Calculated properties

Ge$_7$Pb$_4$Si [P3m1]
functional: PET-OMat-S (machine-learned potential)
bulk modulus B$_0$: 43 GPa

Mo-Rh compound MoRh [P$\bar{6}$m2], (11$\bar{2}$0) surface plane, 5.5 Å film
functional: DFT-PBE
remark: doubtful: it includes the strain energy of another functional's geometry
E$_{surf}$: 2.63 J m⁻²

PdTe (palladium telluride) [P4$_2$/m], neutral Te-on-Pd antisite (site 2 of 3), 32-atom cell
functional: DFT-PBEsol
average outward displacement of the defect's nearest neighbors: 0.321 Å
largest displacement magnitude among host-lattice atoms: 0.323 Å

GeO$_6$Ti$_2$ [C222]
functional: rSCAN
remark: doubtful
reciprocal of the direction-averaged inverse hole effective mass: 2.321 m0

GeSeSnTe(11$\bar{2}$0) [R3m], 4.2 Å film
functional: HSE06@PBE
computed E$_g$ (direct): 1.353 eV

GeSiO4 [P21]
functional: DFT-PBEsol
volume: 15.5 Å3/atom

BRbSe$_3$(001) [P2$_1$/c], 11.9 Å film
functional: DFT-PBE
remark: doubtful: it includes the strain energy of another functional's geometry
E$_{surf}$: 0.29 J m⁻²

N$_8$Pb$_3$Si$_3$ [P$\bar{6}$]
functional: DFT-PBEsol
remark: doubtful: it includes the strain energy of another functional's geometry
formation energy from the elements: -0.05 eV/atom

Ge$_7$SiSn$_4$ [P3m1], neutral Si-on-Ge antisite (site 7 of 7), 36-atom cell, from the pure elements
functional: DFT (LDA)
E$_f$: 0.17 eV

C40 NbSi2 [P6422], (0001) surface, 17.5 Å film
functional: DFT-r2SCAN
workfunction: 4.01 eV
observed: NbSi2 (P6222): work function 4.34 eV

NiFeSb (nickel iron antimonide) [R3m]
functional: DFT-r2SCAN
computed energy gap between occupied and unoccupied states: 0.000 eV

zircon-type O$_4$SiTh(110), 5.0 Å film
functional: DFT-PBEsol
ionization potential (IP): 6.87 eV

In3Al2As2Sb3 [Imm2]
functional: DFT (LDA)
computed bandgap energy: 0.00 eV

Ru-Cu-Al compound RuCuAl$_4$ [P2$_1$/m], (100) surface plane, 8.2 Å film
functional: DFT-PBEsol
computed bandgap energy: 0.00 eV

zinc-blende FeN(110), 5.9 Å film
functional: DFT-r2SCAN
remark: doubtful
ionization potential (IP): 5.22 eV

CSi$_2$(10$\bar{1}$0) [P$\bar{3}$m1], 11.1 Å film
functional: DFT-PBEsol
avg. NN distance r$_{NN}$: 1.888 Å
slab thickness between the outermost nuclei: 11.72 Å
minimum distance between any two atoms: 1.820 Å

wurtzite AlP(10$\bar{1}$0) [P6$_3$mc], 16.7 Å film
functional: HSE06@PBE
computed E$_g$ (direct): 2.692 eV
observed: bulk AlP (phase not stated): smallest direct gap 3.62 eV (77 K)

SiO2 [R32], Bi substituting for Si, 1 in 9
functional: PBE+D3(BJ)
remark: doubtful: it includes the strain energy of another functional's geometry
energy of substitution: 7.02 eV

AsGaInSb(11$\bar{2}$0) [R3m], 6.4 Å film
functional: DFT (LDA)
ionization potential (IP): 4.99 eV

Cd$_3$GeS$_4$ [R3m], In atom occupying a Ge lattice site, 1 in 4
functional: DFT-PBEsol
energy of substitution: -0.47 eV

As$_3$Ga$_2$In$_2$Sb(11$\bar{2}$0) [R3m], 6.4 Å film
functional: DFT-r2SCAN
ionization potential (IP): 5.07 eV

InN (indium nitride) [F$\bar{4}$3m]
functional: GFN1-xTB (tight binding)
volume: 17.4 Å3/atom
observed: InN (P63mc): volume 15.39 Å³/atom (diffraction)

B2 NiAl [Pm-3m], (110) surface, 16.4 Å film
functional: DFT-PBEsol
electronic density of states near the Fermi level (within about 0.2 eV): 0.494 states/eV per atom

Cd$_4$S$_3$Se$_2$Zn [Imm2]
functional: GLLB-SC
computed E$_g$ (direct): 1.784 eV